First-principles data

| Crystal | Space group | Case | Method | Remark | Result | experimental value |
|---|---|---|---|---|---|---|
| C15 LaMg2 | Fd-3m | (311) surface | r²SCAN | - | work function φ 3.26 eV | - |
| CaGaP | Pnma | - | r²SCAN | - | bulk modulus B0 58 GPa | - |
| hexagonal Sc6NiTe2 | P-62m, hexagonal | - | r2SCAN, with independent particles | - | extinction coefficient k of the film at 365 nm 2.17; 365 nm refractive index (RI) of the film 2.40 | - |
| monoclinic CaB2O4 | P2_1/c, monoclinic | - | r2SCAN+U | - | G 107 GPa; Young's modulus 265 GPa | - |
| tetragonal ordered MgGe0.5Si0.5P2 | I-4, tetragonal | - | DD-r2SCANH with spin-orbit coupling | - | calculated energy band gap 2.30 eV | - |
| Tl2P2S6 | Immm | temperature: 600, carriers: holes, doping: 19 | r²SCAN | - | hole mobility μh at 600 K along the second-highest-mobility axis (AMSET) 1 cm2/V·s; POP share of the total hole scattering rate at 600 K (pure crystal) 98 %; hole POP scattering rate at 600 K (undoped crystal) 990.9 per ps; AMSET-calculated mobility at 600 K for a hole concentration of 10¹⁹ cm⁻³ 1 cm2/V·s; electrical conductivity σ computed with AMSET for 10¹⁹ cm⁻³ hole doping at 600 K 1 S/cm; peak thermoelectric power factor (PF) for holes along the most favorable axis calculated with AMSET at 600 K 6.6 μW/(cm K²) | - |
| tetragonal BaCuSeF | P4/nmm, tetragonal | (101) face | r²SCAN | - | surface energy σ 0.47 J m⁻² | - |
| Sc3S4 | I4/mmm | - | r²SCAN | - | bulk modulus B0 89 GPa | - |
| rhombohedral Bi3AsTe6 | R3m, rhombohedral | - | r2SCAN+D4 | - | calculated energy band gap 0.51 eV | - |
| orthorhombic Ba3Pd2Au3 | Cmcm, orthorhombic | - | r²SCAN | - | crystal density 8.69 g/cm^3; formation energy with respect to competing phases 17 meV per atom; cohesive energy Ec 3.79 eV/atom; DOS(EF) 0.31 per eV per atom | - |
| monoclinic SrSiN2 | P2_1/c, monoclinic | - | r²SCAN | - | cell volume per atom 13.8 Å3/atom | volume 13.81 Å³/atom (diffraction) |
| monoclinic Rb2W2O7 | P2_1/c, monoclinic | - | r2SCANh | - | calculated direct band gap 4.36 eV; calculated Eg (with SOC) 3.77 eV; crystal density 6.38 g/cm^3; formation energy with respect to competing phases -20 meV per atom | - |
| monoclinic LaRh3Sb2 | C2/m, monoclinic | - | r²SCAN | - | magnetic moment 0.00 μB/atom | - |
| cubic Cu2O | Pn-3m, cubic | - | HSE | - | κL along the highest-κL direction (BTE, HSE06, 300 K) 8.02 W/(m·K) | - |
| ZnIn2SnP4 | I-42m | - | r2SCAN+rVV10 | - | lattice thermal conductivity along the most conductive direction at 300 K (BTE, r2SCAN) 39.77 W/(m·K) | - |
| tetragonal Ti4WIr3 | I4/mmm, tetragonal | (314) face | r²SCAN | - | work function φ 3.94 eV | - |
| triclinic Hg3GeO4 | P1, triclinic | - | r2SCANh | - | static relative permittivity 9.3 | - |
| monoclinic Y2GeO5 | C2/c, monoclinic | - | r²SCAN | - | high-frequency dielectric constant ε∞ (r2SCAN) 3.46 | - |
| tetragonal Tb2PtAl4Si2 | I4/mmm, tetragonal | - | GGA-PBEsol | - | 300 K nanowire resistivity for a square cross section 8 nm on a side 31.6 micro-ohm cm | - |
| hexagonal Mn2ZnC | P6_3/mmc, hexagonal | - | r²SCAN | the magnetic order is undecided | maximum local magnetic moment 2.55 μB; saturation magnetisation μ_0M_s 0.00 T; magnitude of the spin polarization at the Fermi level 0.00 %; min(E_non-FM) − EFM -3 meV per magnetic atom | - |
| double perovskite LiLa2RuO6 | - | - | time-dependent r2SCAN | - | main peak position of the TDDFT energy-loss function 30.8 eV | - |
| Nd2CdO2Se2 | P42/nmc | - | r²SCAN | - | high-frequency dielectric constant ε∞ (r2SCAN) 6.01 | - |
| monoclinic BiTeSe4 | P2/m, monoclinic | - | rev-vdW-DF2 | - | magnetic moment 0.00 μB/atom | - |
| Mg5Ga2 | Ibam | - | r²SCAN | - | bulk modulus B0 50 GPa | - |